| formula | space group | theory | result | measured |
|---|---|---|---|---|
| lithium scandium selenide (LiScSe2) | No. 164 | HSEsol | total magnetic moment per atom 0.0 μB per atom | - |
| BaZnOTe | P3m1 | DFT-HSE06 | E_f -1.7 eV atom⁻¹ | - |
| B3Se2S3I | P21/m | r2SCAN+rVV10 | mass per unit volume 2.99 g/cm3; E_hull (compound itself excluded from the hull) 36 meV atom⁻¹; cohesive energy 4.18 eV atom⁻¹ | - |
| palmierite-type Ba3Nb2O8 | - | DFT-r2SCAN | modulus of elasticity in shear 27 GPa; modulus of elasticity 73 GPa | - |
| NaP2N3F2 | No. 146 | DFT-HSE06 | total magnetic moment per atom 0.0 μB per atom | - |
| scandium aluminum oxide (Sc3AlO6) | No. 148 | DFT-HSE06 | calculated band-gap energy 6.3 eV | - |
| La2ThO3I3 | No. 12 | r2SCAN+rVV10 | mass per unit volume 6.76 g/cm3; E_hull (compound itself excluded from the hull) 78 meV atom⁻¹; cohesive energy 6.01 eV atom⁻¹; DOS(E_F) 0.59 per eV per atom | - |
| platinum oxide (PtO) | No. 131 | DFT-r2SCAN | total magnetic moment per atom 0.0 μB per atom | - |
| CoO | P63/mmc | r2SCAN+U+rVV10 | volume 10 Å³ per atom | CoO (Fm-3m): volume 9.65 Å³/atom (diffraction) |
| LiAlO2 | R-3m | DFT-r2SCAN | volume 8 Å³ per atom | LiAlO2 (P41212): volume 10.43 Å³/atom (345 K, diffraction) |
| strontium nitride (SrN2) | No. 139 | DFT-HSE06 | calculated minimum direct energy gap 1.67 eV; mass per unit volume 4.13 g/cm3; E_hull (compound itself excluded from the hull) -121 meV atom⁻¹ | - |
| ordered Na0.5Li0.5TlSe2 | No. 82 | r2SCAN+rVV10 | volume 29 Å³ per atom | - |